Computed values

We ran evGW@r2SCAN on AsB₂P (space group R3m) (under biaxial strain of -2.4% in the (101̄0) plane) and found that its calculated energy gap is 1.53 eV.
We ran PBEsol+D3(BJ) on half-Heusler CuMgSb (under biaxial strain of -1.5% in the (001) plane) and found that its calculated energy gap is 0.00 eV.
When Pd₂Pt₅Zn (space group I4/mmm) (under biaxial strain of -2.4% in the (100) plane) is calculated with PBEsol, the calculated energy gap is 0.00 eV.
When HfPtS₆Sn (space group P3̄1c) is calculated with r2SCAN+rVV10, the calculated energy gap is 1.66 eV.
When As₂AuU (space group P4/nmm) is calculated with PBEsol, the calculated energy gap is 0.00 eV.
When AsS₂Sb₂ (space group C2/m) is calculated with rev-vdW-DF2, the calculated energy gap is 0.00 eV.
Measurements on NpSn3 (Pm-3m) find a band gap of 0 eV (a metal, no gap). When NpSn₃ (space group Pm3̄m) is calculated with HISS, the calculated energy gap is 0.00 eV.
We ran GW (G₀W₀@LDA) on rorisite (CaFCl) (space group P4/nmm) (-1.2% biaxial strain in the (001) plane) and found that its calculated energy gap is 8.92 eV.
When O₁₁SrTa₄ (space group P6₃22) is calculated with ωB97X, the calculated energy gap is 10.21 eV.
We ran HSE06 on BiIn₂Sb (space group P2₁/m) (under biaxial strain of -0.75% in the (100) plane) and found that its calculated energy gap is 0.00 eV.
When Mn₂MoN (space group P6̄m2) is calculated with N12, the calculated energy gap is 0.00 eV.
We ran HSE06 on NaPb₂S₄Y (space group P2/m) (with the lattice vectors of YNaSn₂S₄) and found that its calculated energy gap is 1.88 eV.